First-principles data

Q: What does PET-OMat-S (machine-learned potential) give for AlBN2 (space group Pmc21, No. 26) (under 6 GPa pressure)?
A: The cell volume per atom is 8.0 Å^3/atom.

Task: estimate the GGA-PBEsol result for LaS2 (space group C2/m, No. 12).
Answer: cell volume per atom 24.9 Å^3/atom
Experiment gives LaS2 (Pnma) a volume of 22.93 Å³/atom (diffraction).

Q: What does DFT-LDA give for cubic CaGeO3 perovskite?
A: The cell volume per atom is 10.1 Å^3/atom.
Experiment gives CaGeO3 (Pnma) a volume of 10.32 Å³/atom (diffraction).

Q: What does PET-OMat-S (machine-learned potential) give for ScCo2Cd (space group C2/m, No. 12)?
A: The cell volume per atom is 15.0 Å^3/atom.

Task: estimate the PET-OMat-S (machine-learned potential) result for NaSnP (space group P3m1, No. 156).
Answer: cell volume per atom 26.3 Å^3/atom

Q: What does r²SCAN give for Ti5WZn2 (space group I4/mmm, No. 139)?
A: The cell volume per atom is 16.0 Å^3/atom.

Task: estimate the BLYP result for Cu3As (space group Pm-3m, No. 221).
Answer: cell volume per atom 25.1 Å^3/atom
In the lab, Cu3As (P-3c1) shows a volume of 13.48 Å³/atom (diffraction).

Q: What does SG4 give for HfTaV2Ge2 (space group P4mm, No. 99)?
A: The cell volume per atom is 15.5 Å^3/atom.